Calculated properties

In the lab, Co2FeSn (Fm-3m) shows a saturation moment per atom of 1.295 μB (film, 5 K, magnetometry). When Heusler Co2FeSn is calculated with DFT-r2SCAN, the maximum local magnetic moment is 3.19 μB, the Js is 1.32 T, the absolute spin polarisation at the Fermi level is 100 % and the lowest energy among non-FM spin configurations, referenced to FM is 153 meV per magnetic atom.
We ran DFT-r2SCAN on MnSn (space group P6/mmm) and found that its maximum local magnetic moment is 3.54 μB, its Js is 0.00 T, its absolute spin polarisation at the Fermi level is 0.00 % and its lowest energy among non-FM spin configurations, referenced to FM is -45 meV per magnetic atom.
When DyFe2Ge2 (I4/mmm) is measured, the saturation moment per atom is 2.04 μB (in a saturating field, along c, 2 K, SQUID magnetisation at 55 kOe). When DyFe2Ge2 (space group I4/mmm) is calculated with DFT-r2SCAN (remark: 4f moments left out), the maximum local magnetic moment is 2.76 μB, the Js is 0.74 T, the absolute spin polarisation at the Fermi level is 4 % and the lowest energy among non-FM spin configurations, referenced to FM is 33 meV per magnetic atom.
When Y5W2O12 (space group C2/m, No. 12) is calculated with r2SCAN+U (remark: the magnetic order is undecided), the maximum local magnetic moment is 0.18 μB, the Js is 0.05 T and the lowest energy among non-FM spin configurations, referenced to FM is 0.0 meV per magnetic atom.
We ran DFT-r2SCAN on MnFeSi2 (space group P21, No. 4) and found that its maximum local magnetic moment is 1.99 μB, its Js is 0.81 T and its lowest energy among non-FM spin configurations, referenced to FM is 21 meV per magnetic atom.
When Th2Se3 (dithorium triselenide) (space group Pnma, No. 62) is calculated with DFT-r2SCAN (remark: the magnetic order is undecided), the maximum local magnetic moment is 0.05 μB, the Js is 0.02 T and the absolute spin polarisation at the Fermi level is 28 %.
In the lab, NiWO4 (P2/c) shows an ordered moment of 2.25 μB (single crystal, for Ni, single-crystal neutron diffraction). When NiWO4 (nickel tungsten oxide) (space group P2/c, No. 13) is calculated with r2SCAN+U, the maximum local magnetic moment is 1.70 μB, the Js is 0.00 T and the lowest energy among non-FM spin configurations, referenced to FM is -8 meV per magnetic atom.
We ran DFT-r2SCAN on V3Mo (space group Fm-3m, No. 225) and found that its maximum local magnetic moment is 0.95 μB, its Js is 0.00 T, its absolute spin polarisation at the Fermi level is 0.00 % and its lowest energy among non-FM spin configurations, referenced to FM is -14 meV per magnetic atom.
We ran DFT-r2SCAN on Ti3VMo (space group P21/m, No. 11) and found that its maximum local magnetic moment is 1.64 μB, its Js is 0.00 T, its absolute spin polarisation at the Fermi level is 0.00 % and its lowest energy among non-FM spin configurations, referenced to FM is -57 meV per magnetic atom.
We ran DFT-r2SCAN on GdCr3(BO3)4 (gadolinium chromium borate) (space group R32, No. 155) and found that its maximum local magnetic moment is 6.90 μB, its Js is 0.96 T and its lowest energy among non-FM spin configurations, referenced to FM is 1 meV per magnetic atom.
When olivine-type lithium cobalt arsenate is calculated with r2SCAN+U, the maximum local magnetic moment is 2.61 μB, the Js is 0.00 T and the lowest energy among non-FM spin configurations, referenced to FM is -13 meV per magnetic atom.
When Ti3Mn (space group Fm-3m, No. 225) is calculated with DFT-r2SCAN, the maximum local magnetic moment is 3.39 μB, the Js is 0.22 T and the absolute spin polarisation at the Fermi level is 74 %.
When VWNi6 (space group P4/mmm) is calculated with DFT-r2SCAN (remark: the magnetic order is undecided), the maximum local magnetic moment is 0.20 μB, the Js is 0.02 T, the absolute spin polarisation at the Fermi level is 15 % and the lowest energy among non-FM spin configurations, referenced to FM is -3 meV per magnetic atom.
We ran DFT-r2SCAN on Rb3PdO2 (space group P41212) (remark: the magnetic order is undecided) and found that its maximum local magnetic moment is 0.46 μB, its Js is 0.08 T and its lowest energy among non-FM spin configurations, referenced to FM is 0.0 meV per magnetic atom.
When La3Fe (space group Pnma, No. 62) is calculated with DFT-r2SCAN, the maximum local magnetic moment is 1.90 μB, the Js is 0.00 T, the absolute spin polarisation at the Fermi level is 0.00 % and the lowest energy among non-FM spin configurations, referenced to FM is -41 meV per magnetic atom.
When Gd2SeI2 (space group R-3m, No. 166) is calculated with r2SCAN+rVV10, the maximum local magnetic moment is 7.09 μB, the Js is 0.00 T, the absolute spin polarisation at the Fermi level is 0.00 % and the lowest energy among non-FM spin configurations, referenced to FM is -45 meV per magnetic atom.
When ordered ScMg0.75Zn0.25 (space group P4/mmm, No. 123) is calculated with DFT-r2SCAN (remark: the magnetic order is undecided), the maximum local magnetic moment is 0.23 μB, the Js is 0.00 T, the absolute spin polarisation at the Fermi level is 0.00 % and the lowest energy among non-FM spin configurations, referenced to FM is -3 meV per magnetic atom.
As measured, Bi2MnSe4 (C2/m) has an ordered moment of 3.45 μB (single crystal, for Mn, 4.2 K, single-crystal neutron diffraction). When Bi2MnSe4 (manganese bismuth selenide) (space group C2/m, No. 12) is calculated with r2SCAN+rVV10, the maximum local magnetic moment is 4.38 μB, the Js is 0.00 T and the lowest energy among non-FM spin configurations, referenced to FM is -14 meV per magnetic atom.
As measured, Y2CrSbO7 (pyrochlore, Cr/Sb disordered, Fd-3m) has a saturation moment per atom of 0.2355 μB (powder, in a saturating field, SQUID magnetometry). We ran r2SCAN+U on Y2CrSbO7 (space group Imma, No. 74) (remark: the magnetic order is undecided) and found that its maximum local magnetic moment is 2.48 μB, its Js is 0.26 T and its lowest energy among non-FM spin configurations, referenced to FM is 0.0 meV per magnetic atom.
When Rb2Cu9CdV6O26 (space group Pm) is calculated with r2SCAN+U (remark: the magnetic order is undecided), the maximum local magnetic moment is 0.73 μB, the Js is 0.02 T and the lowest energy among non-FM spin configurations, referenced to FM is -8 meV per magnetic atom.
When Mn3Ni5 (space group Cmmm, No. 65) is calculated with DFT-r2SCAN, the maximum local magnetic moment is 3.59 μB, the Js is 0.75 T, the absolute spin polarisation at the Fermi level is 52 % and the lowest energy among non-FM spin configurations, referenced to FM is -23 meV per magnetic atom.
When Ce2OsSi3 (space group Fmmm, No. 69) is calculated with DFT-r2SCAN (remark: the magnetic order is undecided), the maximum local magnetic moment is 0.72 μB, the Js is 0.00 T, the absolute spin polarisation at the Fermi level is 0.00 % and the lowest energy among non-FM spin configurations, referenced to FM is -3 meV per magnetic atom.
When Ac6OsO12 (space group R-3, No. 148) is calculated with DFT-r2SCAN (remark: the magnetic order is undecided), the maximum local magnetic moment is 0.91 μB, the Js is 0.07 T and the lowest energy among non-FM spin configurations, referenced to FM is 0.0 meV per magnetic atom.
We ran DFT-r2SCAN on Os2Be2Al (space group P4/mbm, No. 127) and found that its maximum local magnetic moment is 0.33 μB, its Js is 0.00 T, its absolute spin polarisation at the Fermi level is 0.00 % and its lowest energy among non-FM spin configurations, referenced to FM is -11 meV per magnetic atom.